compound & symmetry & functional & remark & result & measured \\
\hline
LiYSb2 & P4/nmm & phonons alone in PBEsol, at 300 K & - & electron λ$_{mfp}$(300 K) 10.9 nm & - \\
LiLuO$_{2}$ & Pnma, #62 & hybrid DFT (HSE06) & - & calculated minimum direct energy gap 6.12 eV & - \\
Tm$_{2}$CdGe$_{2}$ & P4/mbm, #127 & DFT (r2SCAN) & - & density 9.28 g/cm³; energy relative to competing phases -21 meV/atom; N(E$_{F}$) 0.26 per eV per atom & - \\
RuIr$_{3}$B & R3m, #160 & DFT (r2SCAN) & - & signed spin polarisation of the current (majority +, minority −) 0.0 %; smallest principal value of the plasma frequency tensor 3.80 eV; ħω_p (largest principal component) 7.46 eV; electron mean free path–resistivity product λρ_0 6.7 10⁻¹⁶ Ω m²; (ρλ)_min (best transport axis) 5.2 10⁻¹⁶ Ω m²; (ρλ)_max (worst axis) 16.4 10⁻¹⁶ Ω m² & - \\
chalcopyrite cadmium germanium phosphide & I-42d, #122 & Boltzmann equation in PBEsol & - & directionally averaged phonon thermal conductivity at 300 K calculated with PBEsol 13.4 W/m-K & thermal conductivity 11 W/(m K) (300 K) \\
ordered LiBeAs$_{0.5}$P$_{0.5}$ & P4/nmm, #129 & DFT (r2SCAN) & - & magnetization M 0.00 μB/atom & - \\
Ca$_{2}$SbCl & R-3m, #166 & r²SCAN+rVV10 & - & density 3.35 g/cm³; energy relative to competing phases 129 meV/atom; crystal binding energy relative to isolated atoms 3.87 eV per atom & - \\
Na2CaPt & Cmcm & r²SCAN, from the optical spectrum & - & conduction-electron plasma energy 3.71 eV & - \\
TiMoRe$_{2}$ & Fm-3m, #225 & DFT (r2SCAN) & - & V/N 15.1 Å3/atom & - \\
K$_{3}$Hg$_{6}$Sn$_{4}$F$_{23}$ & C2/m, #12 & r²SCAN with independent particles and HSE06's gap, at long wavelengths & - & long-wavelength birefringence in the independent-particle approximation 0.390; independent-particle refractive index in the long-wavelength limit 1.76 & - \\
HgAl$_{2}$Te$_{4}$ & I-4, #82 & hybrid DFT (HSE06) & - & calculated minimum direct energy gap 1.93 eV; density 5.52 g/cm³; energy relative to competing phases -33 meV/atom & density 5.81 g/cm³ (defect chalcopyrite, structure assignment uncertain) \\
Nb$_{3}$Re$_{3}$Si$_{2}$B & Fmmm, #69 & DFT (r2SCAN) & - & density 11.95 g/cm³; energy relative to competing phases 251 meV/atom; crystal binding energy relative to isolated atoms 6.76 eV per atom; N(E$_{F}$) 0.56 per eV per atom & - \\
KInCl$_{3}$F & P-6c2, #188 & DFT (r2SCAN) & - & density 2.52 g/cm³; energy relative to competing phases 40 meV/atom; crystal binding energy relative to isolated atoms 3.32 eV per atom & - \\
BSb & F-43m & G₀W₀@r²SCAN & - & lowest direct E$_{g}$^QP (G0W0 from r2SCAN) 3.33 eV; difference between the direct and fundamental band gaps (G0W0 from r2SCAN) 2.02 eV & - \\
Au$_{3}$Cd & I4/mmm, #139 & DFT-PBEsol & - & resistivity ρ at 300 K 5.0 μΩ cm & - \\
tetragonal SmCo2Ge2 & I4/mmm, tetragonal & DFT (r2SCAN) & 4f moments left out & magnetization M 0.00 μB/atom & - \\